PET-MAD-S 1.6 (machine-learned potential) predicts that MoGeO$_{2}$ in R$\bar{3}$m has a volume per atom of 11.7 Å^3/atom.
PET-OMat-S (machine-learned potential) predicts that CoNi$_{2}$CuPt in C2 has a volume per atom of 12.1 Å^3/atom.
PBEsol gives Mg$_{2}$HgZnSeS$_{3}$ in Cm a volume per atom of 23.1 Å^3/atom.
PBEsol predicts that ScAu8Ga2 in C2/m has a volume per atom of 17.0 Å^3/atom.
MS1 gives Rb$_{2}$ZrBr$_{6}$ in Fm$\bar{3}$m a volume per atom of 36.6 Å^3/atom.
PBEsol gives Ti4IrAu in P4/mmm a volume per atom of 15.8 Å^3/atom.
LDA gives ordered Mg$_{0.75}$Cd$_{0.25}$Te in Pm$\bar{3}$m a volume per atom of 26.1 Å^3/atom.
As measured, SrAu2Ge2 (I4/mmm) has a volume of 21.05 Å³/atom (diffraction). PBEsol predicts that SrAu$_{2}$Ge$_{2}$ in P4/nmm has a volume per atom of 21.0 Å^3/atom.